{"formula": "tetragonal Pd₃Sc₂Mg", "sg": "#123", "case": "pressure: 5 GPa", "xc": "DFT-HSE06", "calculated bandgap [eV]": 0.00}
{"formula": "trigonal Al₂InScO₆", "sg": "#164", "xc": "DFT-HSE06", "atomic volume [A^3/atom]": 10.6}
{"formula": "Al4P3As", "sg": "P-4m2", "case": "+2% biaxial strain in the (001) plane", "xc": "GFN1-xTB (tight binding)", "atomic volume [A^3/atom]": 21.8}
{"formula": "orthorhombic Zn₃RuCu₂Ti₆", "sg": "#65", "xc": "DFT-r2SCAN", "mass density [g/cm3]": 6.661, "mean NN distance [Å]": 2.650, "a-axis length [Å]": 4.362, "cell parameter along the b axis [Å]": 13.05, "c [Å]": 6.230, "mean nearest-neighbour (NN) distance of ruthenium for a coordination number of 8 [Å]": 2.638}
{"formula": "fct iron platinum", "case": "ε_[100] = +3%, uniaxial", "xc": "DFT-r2SCAN", "magnetic moment per atom [μB/atom]": 1.82, "expt.": "unstrained FePt (P4/mmm): net moment 1.7 μB/atom"}
{"formula": "cubic SnIrMn₂", "sg": "#216", "xc": "DFT-HSE06", "remark": "not the ground state", "softest optical mode frequency at q = 0 (negative if unstable) [cm^-1]": 112.5}
{"formula": "triclinic copper metavanadate", "sg": "#2", "case": "+1% uniaxial deformation along [001], cell otherwise fixed", "xc": "HSEsol", "largest atomic spin magnetic moment [μ_B]": 0.741, "expt.": "unstrained CuV2O6 (triclinic, P-1): ordered moment 0.7 μB (for Cu, 0 K, powder neutron diffraction with NMR extrapolation)"}
{"formula": "Ba2AlNbO6", "sg": "Fm-3m", "xc": "DFT-HSE06", "remark": "doubtful", "effective mass of electrons [m₀]": 0.97}
{"formula": "trigonal ordered Ge₀.₅Sn₀.₅PbC", "sg": "#156", "xc": "PET-OMat-S (machine-learned potential)", "incompressibility [GPa]": 56}
{"formula": "cubic CuRuTi₂", "sg": "#225", "xc": "BEEF-vdW", "remark": "without LO-TO splitting", "highest Γ-point phonon frequency [cm^-1]": 243}
{"formula": "rhombohedral Tl₄CdSb₄Se", "sg": "#160", "xc": "HSE12+SOC", "remark": "doubtful: the k-points may have missed a band edge, or a crossing of bands", "calculated bandgap [eV]": 0.31}
{"formula": "monoclinic ordered Sr₀.₅Ca₀.₅O₂", "sg": "#5", "xc": "DFT-r2SCAN", "heat of formation [eV atom⁻¹]": -2.11}
{"formula": "orthorhombic ordered Cd₀.₈Zn₀.₂Se₀.₄Te₀.₆", "sg": "#44", "xc": "r2SCAN+rVV10", "calculated smallest valence-to-conduction band gap at the same k-point [eV]": 0.999}
{"formula": "Ti4CoP", "sg": "I422", "xc": "HISS", "calculated bandgap [eV]": 0.00}
{"formula": "MgCN2", "sg": "R-3m", "case": "-1% biaxial strain in the (0001) plane", "xc": "DFT-PBEsol", "static dielectric constant": 8.1}
{"formula": "hexagonal tantalum trialuminide", "sg": "#194", "xc": "DFT-r2SCAN", "heat of formation [eV atom⁻¹]": -0.17, "expt.": "TaAl3 (I4/mmm): formation enthalpy -95.3 kJ/mol (298 K, Knudsen effusion mass spectrometry)"}